DFT results

According to WC, trigonal Pt-Bi compound PtBi2 in P31m has a density of states within about 0.4 eV of the Fermi level of 0.412 states/eV per atom. According to DFT (r2SCAN), W_Re in cubic Cs2ReCl6 (cesium rhenium chloride) in Fm-3m (sublattice concentration 1/4) has a substitution energy of -0.41 eV. At the DFT-PBE level, an atomically thin sheet of MoTe2 (molybdenum telluride) shows a lattice constant a of 3.553 Å, a mean distance to the nearest neighbour of 2.735 Å, a height between the outermost atoms of 3.620 Å and a mean distance from Te to its 3 nearest neighbours of 2.735 Å. According to DFT (LDA), Pb_Ga (next to 2 P and 2 Sb) in orthorhombic Ga3PAsSb in Imm2 (Pb doping level: 6.67%) (remark: doubtful) has a net spin moment of the cell of 0.061 μB and a largest spin moment on one atom of 0.006 μB. According to DFT-PBEsol, the (100) surface of monoclinic MoP2 (molybdenum phosphide) in C2/m (3.7 Å thick) has a work function of 4.68 eV. At the PET-MAD-S 1.6+D3(BJ) (machine-learned potential) level, the (11-20) surface of InGa2Al2As5 in R3m (4.1 Å film) shows a surface energy of 0.69 J/m2. According to optB88-vdW, an atomically thin sheet of monoclinic HfZrS4 (hafnium zirconium sulfide) in C2/m (1 monolayer) has an electron affinity of 5.52 eV. At the PBE+D3(BJ) level, Si_Ge (site 6 of 6) in trigonal Ge3C in P3m1 (sublattice concentration 1/24) shows a substitution energy of -0.14 eV. According to DFT-PBEsol, W_Ta in orthorhombic AlTaO4 (aluminum tantalum oxide) in Cmmm (sublattice concentration 1/4) has a substitution energy of 2.81 eV. At the DFT-PBE level, neutral V_Cl in a sheet of CoCl2 (cobalt chloride) (36-atom simulation cell) shows a work function of 5.73 eV. At the DFT-PBE level, the (100) surface of epsilon-Sn2Au (3.5 Å thick) shows a mean distance to the nearest neighbour of 2.734 Å, a distance between the film's outermost nuclei of 2.263 Å and a shortest distance between two atoms of 2.673 Å. At the DFT-PBEsol level, CePd2Ga2 in P4/nmm (remark: doubtful) shows a density of states within about 0.2 eV of the Fermi level of 1.950 states/eV per atom. At the DFT-PBE level, orthorhombic InGaAlAs3 (indium gallium aluminum arsenide) in Imm2 shows a formation energy of -0.34 eV/atom. At the DFT-PBEsol level, the (11-20) surface of Zn4S3Se in P3m1 (5.7 Å film) shows an ionization potential of 6.06 eV. At the DFT-PBE level, S_P in cubic Ga4As3P in P-43m (sublattice concentration 1/4) (remark: doubtful) shows a substitution energy of 0.45 eV. At the PW91 level, the (11-20) surface of trigonal SnGe4C in P3m1 (5.8 Å thick) (remark: doubtful) shows a work function of 4.27 eV. According to DFT-PBE, cubic Rb4MoS4 (rubidium molybdenum sulfide) in P-43m has a calculated band gap of 0.38 eV. According to MEAM (force field), the (001) surface of TiN (titanium nitride) (12.6 Å thick) has a surface energy of 1.77 J/m2. At the MACE-MPA-0 (machine-learned potential) level, monoclinic Cd3In2SnO8 (cadmium indium tin oxide) in Cm shows a bulk modulus of 117 GPa. According to WC, the (001) surface of tetragonal Ta-Ag compound TaAg in P4/nmm (6.0 Å thick) has a density of states within about 0.2 eV of the Fermi level of 2.106 states/eV per atom. According to DFT-PBEsol, rhombohedral GeTe has a lattice constant a of 4.155 Å and a lattice constant c of 10.44 Å. Experiment gives it a = 4.163 Å (powder X-ray diffraction). According to bond-order (force field), the (110) surface of cubic CdSe in F-43m (13.1 Å thick) has a surface energy of 0.75 J/m2. At the AM05 level, the (110) surface of cubic SbNa3 in Fm-3m (10.7 Å film) shows an electron affinity of 2.36 eV. In experiments on SbNa3 (hexagonal, P63/mmc), the electron affinity is 2.5 eV (n-type photocathode). According to DFT-PBE, the (11-20) surface of trigonal Ga3AsSb2 in P3m1 (8.6 Å thick) has an ionization potential of 4.68 eV.